Computed values

## tetragonal Bi2Ca2Ba2S (space group I4/mmm, No. 139)
r²SCAN+rVV10 results
formation energy per atom: -1.57 eV atom⁻¹

## orthorhombic RuTi7O16 (space group Immm, No. 71)
r²SCANh results
volumetric mass density: 4.63 g/cm^3
energy relative to competing phases: 27 meV per atom

## orthorhombic GeSe2 (space group Fdd2, No. 43), start: r²SCAN
GW (G0W0@r²SCAN) results
theoretical electronic band gap: 2.92 eV
measured: GeSe2 (P21/c): band gap = 2.74 eV (at an unstated temperature)

## ScFeGa5 (space group P4/mmm)
r2SCAN meta-GGA results
shear elastic modulus: 55 GPa
modulus of elasticity: 138 GPa

## orthorhombic Al4La3 (space group Immm, No. 71)
r2SCAN meta-GGA results
volumetric mass density: 4.41 g/cm^3
energy relative to competing phases: 49 meV per atom
E_coh per atom: 4.19 eV atom⁻¹
electronic DOS g(EF): 0.61 per eV per atom

## NbGaGe (space group Fdd2), (113) surface
r²SCAN+rVV10 results
γ_surf: 2.00 J m-2

## (110)-oriented monoclinic W3Sr5O14 surface (space group Cc, No. 9)
r2SCAN meta-GGA results
γ_surf: 1.02 J m-2

## rhombohedral HgMgTe2 (space group R3m, No. 160)
r²SCAN+rVV10 results
ionisation energy of a hydrogen-like donor: 5.4 meV
donor Bohr radius: 100.0 angstrom
static relative permittivity εr screening a point charge: 13.2